Computed values

MgIr4Al3 (#123) | DFT-r2SCAN | computed E_gap: 0.0 eV
NaVS2F2 (#11) | DFT-HSE06 | computed E_gap: 0.0 eV
Cs2K3PuO6 (C2/m) | DFT-HSE06 | computed E_gap: 3.5 eV
C5H9N3 (#14) | r²SCAN+rVV10 | computed E_gap: 5.0 eV
CrSnTaO6 (#163) | DFT-HSE06 | computed E_gap: 4.1 eV
Li2H2Te (Immm) | DFT-HSE06 | computed E_gap: 3.8 eV
C7H4S3 (C2/c) | DFT-HSE06 | computed E_gap: 2.4 eV
TiIr3Al2 (#123) | DFT-r2SCAN | computed E_gap: 0.0 eV
Sc3ZrSn2 (#115) | DFT-r2SCAN | computed E_gap: 0.0 eV
AgAl3(BO3)4 (#155) | DFT-HSE06 | computed E_gap: 0.3 eV
Ni3TeO6 (#14) | r²SCAN+U | computed E_gap: 2.5 eV; vs experimental value: Ni3TeO6 (R3): optical gap 2.6 eV (roughly, the onset of strong interband transitions, at 4.2 and 300 K, from optical transmittance, on a single crystal)
Fe2NiPd (#139) | DFT-HSE06 | computed E_gap: 0.0 eV
ScCo3Ru3P4 (P-6m2) | DFT-r2SCAN | computed E_gap: 0.0 eV
KTbHgBr6 (P-31c) | DFT-HSE06 (remark: 4f levels left out) | computed E_gap: 3.5 eV
TiMn2Fe (#216) | DFT-r2SCAN | computed E_gap: 0.0 eV
K3NaPu2O9 (#164) | DFT-HSE06 | computed E_gap: 2.8 eV
Sr2SeCl2 (R-3m) | DFT-HSE06 | computed E_gap: 4.4 eV
RbLiPaSe3 (#63) | DFT-HSE06 | computed E_gap: 2.4 eV
La2Mn2Se5 (#46) | DFT-HSE06 | computed E_gap: 1.5 eV
Zr2Pd3Au (P4mm) | DFT-r2SCAN | computed E_gap: 0.0 eV
TiMo2 (#139) | DFT-r2SCAN | computed E_gap: 0.0 eV
Ho2Ti2O7 pyrochlore | DFT-HSE06 (remark: 4f levels left out) | computed E_gap: 4.5 eV
BiNbO4 (#15) | GW (G0W0 from r²SCAN) | computed E_gap: 3.9 eV; vs experimental value: BiNbO4 (phase not stated): band gap 2.6 eV
Mg3Fe3(PO4)4 (#1) | DFT-HSE06 | computed E_gap: 3.9 eV